Simulation summary

La6CN2O3 (C2/m, #12), neutral native lanthanum interstitial (La_i), supercell of 36 atoms by HSE12s => DOS near EF (about ±0.4 eV) 0.260 states/eV per atom
BeCd3Se4 (P-43m, #215) by PET-MAD-S 1.6 (machine-learned potential) => formation enthalpy -0.8 eV atom⁻¹
MgIrGe (P-62m, #189), (10-10) facet, 11.4 Å thick by DFT-r2SCAN => DOS near EF (about ±0.2 eV) 0.462 states/eV per atom
BaAg2GeS4 (I222), (001) surface, 11.9 Å film by rSCAN (remark: doubtful: it includes the strain energy of another functional's geometry) => surface formation energy 0.3 J/m²
TaIr5 (Cmmm, #65), (010) facet, 11.6 Å thick by r2SCAN+rVV10 => DOS near EF (about ±0.2 eV) 0.870 states/eV per atom
NiBi3 (Pnma, #62) by DFT-HSE06 (remark: doubtful: it includes the strain energy of another functional's geometry) => formation enthalpy 0.0 eV atom⁻¹ [expt.: formation enthalpy = -8.001 kJ/mol (298.15 K, solution calorimetry in liquid Bi)]
D019 Ti3In (P6_3/mmc, #194), substitutional lead impurity at the indium site (PbIn), 1 out of 6 by DFT-PBEsol => DOS near EF (about ±0.4 eV) 1.209 states/eV per atom
Mn2Ir2Co2GaSi (P-4m2, #115), substitutional indium impurity at the gallium site (InGa), 1 out of 4 by DFT-PBEsol => DOS near EF (about ±0.4 eV) 0.427 states/eV per atom, spin polarization near EF 71.33 %, total spin moment ms of the cell 36.04 μB, largest single-site spin moment (m_max) 3.320 μB
Na3CrCl6 (P-31c, #163), substitutional selenium impurity at the chlorine site (SeCl), 1 out of 24 by DFT (LDA) (remark: doubtful: it includes the strain energy of another functional's geometry) => substitution energy E_sub 3.0 eV
Fe8Co (I4/mmm, #139) by DFT-PBEsol => net spin moment 2.2 μB/atom
ordered Cd0.625Zn0.375Se (P3m1, #156), neutral cadmium antisite on the zinc site (CdZn) (site 3 of 3), supercell of 48 atoms by vdW-DF2 => calculated largest gap near EF 0.634 eV, calculated HOMO-LUMO gap 0.634 eV
CuCoSnS4 (Imma, #74), substitutional iron impurity at the cobalt site (FeCo), 1 out of 4 by DFT-HSE06 => calculated largest gap near EF 1.223 eV, calculated HOMO-LUMO gap 1.223 eV, total spin moment ms of the cell 1 μB, largest single-site spin moment (m_max) 1.269 μB
purple gold (AuAl2), (311) facet, 12.7 Å thick by DFT-HSE06 => DOS near EF (about ±0.2 eV) 0.370 states/eV per atom
cotunnite HfO2 (Pnma), Fe substituting for Hf, 1 in 8 by DFT-r2SCAN (remark: doubtful: two programs disagree under PBEsol) => substitution energy E_sub 8.3 eV
ordered Hf0.5Zr0.5STe, two-dimensional structure by HISS => calculated largest gap near EF 0.454 eV, calculated HOMO-LUMO gap 0.454 eV
Mg15Y (P-6m2, #187), substitutional lead impurity at the magnesium site (PbMg) (site 1 of 5), 1 out of 45 by PET-OMat-S (machine-learned potential) => substitution energy E_sub -0.3 eV